First-principles data

Task: estimate the HSE06+D3 result for C6H10BrNO2 (space group P-1).
Answer: calculated band gap 6.04 eV

Q: What does TPSS give for CsKCa2Bi2 (space group P4mm)?
A: The E_onset (α = 10 μm⁻¹) is 1.921 eV, the power reflection coefficient at 589 nm is 34.83 %, the refractive index at a wavelength of 589 nm is 3.716, the extinction coefficient at 589 nm is 0.754, the refractive index at a wavelength of 193 nm is 0.871 and the extinction coefficient at 193 nm is 1.038.

Q: What does GGA-PBEsol give for wurtzite-derived Mg2PN3 (biaxial ε∥ = -1.2%, (100) plane)?
A: The volume per atom is 10.6 A^3/atom.
When unstrained Mg2PN3 (Cmc21) is measured, the volume is 10.87 Å³/atom (diffraction).

Q: What does r2SCAN meta-GGA give for Hf3Sn (space group P63/mmc) (at the lattice parameters of Ti3Sn)?
A: The avg. NN distance rNN is 2.922 angstrom and the average nearest-neighbor distance at the 12-coordinate Hf site is 2.934 angstrom.